Calculated properties

1. hexagonal cadmium(II) telluride in P63mc, #186, (11-20) slab, t_film = 9.2 Å: DFT-HSE06 calculated smallest direct gap 2.484 eV [observed: CdTe (P63mc): band gap 1.47 eV (film, UV-Vis absorption)]
2. ferroelectric sodium nitrite, (010) slab, t_film = 5.4 Å: BLYP calculated smallest direct gap 2.568 eV [observed: bulk NaNO2 (Imm2): optical gap 3.22 eV (77 K, optical absorption onset)]
3. B2 N1 P1 in R3m, #160, (11-20) slab, t_film = 7.2 Å: DFT-PBEsol (remark: doubtful: the gap is so narrow that the bands may be crossed or inverted) calculated smallest direct gap 0.728 eV
4. Al1 B1 N2 in P3m1, #156, (11-20) slab, t_film = 5.7 Å: DFT-PBE calculated smallest direct gap 2.301 eV
5. β-dilithium sulfate in P21/c, #14, (100) slab, t_film = 8.1 Å: HSE06@PBE calculated smallest direct gap 7.541 eV
6. CaH2O2 in P-3m1, sheet, 1 layer: vdW-DF-cx calculated smallest direct gap 4.062 eV
7. InSe in R3m, sheet, 2 layers: r²SCAN+rVV10 calculated smallest direct gap 1.514 eV [observed: bulk InSe (rhombohedral, R3m): smallest direct gap 1.35 eV]
8. wurtzite CuCl in P63mc: rVV10 calculated smallest direct gap 0.519 eV [observed: CuCl (F-43m): band gap 3.4 eV (direct)]
9. w-BN in P63mc: HSE06@PBE calculated smallest direct gap 9.991 eV [observed: BN (hexagonal (layered), P63/mmc): smallest direct gap 6.42 eV (film, 300 K, photocurrent excitation spectroscopy)]
10. coloradoite (mercury(II) telluride), (110) slab, t_film = 7.1 Å: HSEsol calculated smallest direct gap 1.288 eV [observed: bulk HgTe (F-43m): band gap 0 eV (a semimetal, at an unstated temperature)]
11. Ge5STe4 in Cm, (010) surface, 6.1 Å film: HSE06@PBE (remark: doubtful) calculated smallest direct gap 0.852 eV
12. rock-salt ScN in Fm-3m, (001) surface, 6.7 Å film: DFT-PBE (remark: doubtful: the gap is so narrow that the bands may be crossed or inverted) calculated smallest direct gap 0.101 eV [observed: bulk ScN (rock-salt, Fm-3m): smallest direct gap 2.1 eV]
13. hafnon (hafnium(IV) silicate), (110) slab, t_film = 11.6 Å: DFT-PBEsol calculated smallest direct gap 4.577 eV
14. CsKH2F4 in I422, (100) surface, 11.9 Å film: PBE+D3(BJ) (remark: doubtful: the cells may differ in a second way, such as a distortion that only some of them made, so their differences needn't come from the stated change) calculated smallest direct gap 6.436 eV
15. zinc-blende ZnS in F-43m, (110) surface, 9.5 Å film: GLLB-SC calculated smallest direct gap 4.223 eV [observed: bulk ZnS (sphalerite, F-43m): band gap 3.6 eV]
16. Mo1 Se2 Te2 W1 in Pm, #6: DFT (LDA) calculated smallest direct gap 1.107 eV
17. Ge1 Hg1 Se2 in Pmn21, #31, (100) slab, t_film = 9.8 Å: DFT-HSE06 calculated smallest direct gap 1.088 eV
18. Al4 Ga1 Sb5 in Imm2, #44, (100) slab, t_film = 8.7 Å: DFT (LDA) calculated smallest direct gap 0.727 eV [observed: Al0.8Ga0.2Sb (alloy, F-43m): band gap 1.49 eV (300 K, cast ingot, p-type 8.6e17 to 2.8e18 cm-3, optical)]
19. Al2 C3 Ga2 in R-3m, #166, (11-20) slab, t_film = 5.0 Å: DFT-PBE calculated smallest direct gap 0.509 eV
20. strontianite (strontium carbonate) in Pnma, #62, (001) slab, t_film = 16.8 Å: HSE06@PBE calculated smallest direct gap 5.240 eV
21. magnesium silicon arsenide, (11-20) surface slab, thickness: approx. 10 Å, indexing: ordered cell, substitution: P for outermost As: DFT-HSE06 calculated smallest direct gap 1.047 eV
22. As2 Ca1 Cd2 in P-3m1, #164, (11-20) slab, t_film = 6.7 Å: MS2 calculated smallest direct gap 0.359 eV
23. lanthanum yttriate in C2/m, #12: DFT-r2SCAN calculated smallest direct gap 4.395 eV
24. zirconium disulphide in P21/c, #14, (001) slab, t_film = 9.3 Å: DFT-r2SCAN calculated smallest direct gap 1.503 eV
25. PbSnSSe in R3m, (11-20) surface, 6.4 Å film: DFT-HSE06 calculated smallest direct gap 1.247 eV
26. lead monosulfide, (001) surface slab, thickness ~12 Å, Sn replacing the outermost Pb atoms: rVV10 calculated smallest direct gap 0.972 eV
27. Bi4 Se3 Te3 in P2/m, #10, 2D sheet, 1 ML: DFT (LDA) calculated smallest direct gap 1.354 eV
28. Si3C5 in Cm: HSE06@PBE (remark: doubtful: the step to a band edge, which was taken from another method's bands, may not hold here) calculated smallest direct gap 1.139 eV
29. Al5 As1 Sb4 in R3m, #160, (11-20) slab, t_film = 8.6 Å: DFT-PBE calculated smallest direct gap 1.134 eV
30. sphalerite-type cadmium(II) selenide: PBE0@PBE calculated smallest direct gap 2.099 eV [observed: band gap 1.7 eV (zincblende, 300 K)]
31. orthorhombic stannous selenide in Pnma, #62: HSE06@PBE calculated smallest direct gap 1.115 eV [observed: smallest direct gap 1.06 eV (orthorhombic layered, single crystal, 300 K, spectroscopic ellipsometry)]
32. SrCuO2 in Cmcm, (001) surface, 4.0 Å film: WC calculated smallest direct gap 0.459 eV [observed: SrCuO2 (Cmcm): optical gap 1.42 eV (roughly, for light polarised along the Cu–O chains, at 300 K, by optical absorption and photoreflectance, on a single crystal)]